First-principles data

When RbMgAgTe2 in I-4m2 (+1% strain along the [001] axis, no transverse cell relaxation) is calculated with HSE06, the theoretical lowest direct bandgap is 2.325 eV.
We ran HSE06 on Sr3CaO4 in Pm-3m (-1% strain applied along the [001] axis) and found that its volume is 16.4 Å³/atom.
We ran r2SCAN+SOC on AgZnIn2 in Amm2 and found that its volume is 20.8 Å³/atom.
When BaLuPd2P2 in P-3m1 is calculated with PBEsol, the compression modulus is 98 GPa.
We ran LDA (VWN) on spinel MgV2O4 in Fd-3m ((001) plane strained biaxially by +3%) (remark: not the ground state) and found that its average DOS within approximately ±0.4 eV of the Fermi level is 0.672 states/eV per atom, its spin polarisation in the vicinity of the Fermi level is 67.29 % and its largest local spin magnetic moment μ_spin is 1.508 Bohr magnetons. Experimentally, MgV2O4 (Fd-3m) has an ordered moment of 0.47 μB (for V, the component along c, at a low temperature, by neutron diffraction, on a single crystal).
When Rh3Zn in P4/mmm (constrained to the Cu3Zn lattice) is calculated with PBEsol, the basal-plane resistivity due to electron-phonon scattering at 300 K is 6.221 micro-ohm cm, the c-axis resistivity due to electron-phonon scattering at 300 K is 10.03 micro-ohm cm, the electron-phonon coupling strength λ is 0.277 and the electron mean free path λ (300 K) is 10.06 nm.
We ran PET-OMat-S (machine-learned potential) on SnGe2SiO8 in C2/m and found that its Voigt–Reuss–Hill shear modulus is 124.4 GPa, its Hill-averaged Young's modulus is 309.1 GPa, its Poisson's ratio (Voigt–Reuss–Hill average) is 0.243, its longitudinal sound speed in the polycrystalline material is 7.918 km s⁻¹, its polycrystalline shear wave velocity is 4.615 km s⁻¹ and its Debye temperature from elastic constants is 708.5 K.
When NbMn4Cd in F-43m (on the lattice of NbMn4In) is calculated with PBEsol, the lowest optical-branch frequency at the BZ center (negative for an imaginary mode) is 121.2 1/cm.
When Ti5Al2 in C2/m is calculated with PBEsol, the compression modulus is 118 GPa.
We ran optB88-vdW on ZrV3Ru4 in P4/mmm and found that its average DOS within approximately ±0.2 eV of the Fermi level is 1.113 states/eV per atom, its spin polarisation in the vicinity of the Fermi level is 32.45 % and its largest local spin magnetic moment μ_spin is 1.210 Bohr magnetons.
We ran PBEsol on Ca4GeTe5 in I4/mmm and found that its compression modulus is 43 GPa.
We ran r2SCAN+D3(BJ)+SOC on HfTiSe4 in P2/m (external pressure of 2 GPa) and found that its volume is 22.3 Å³/atom.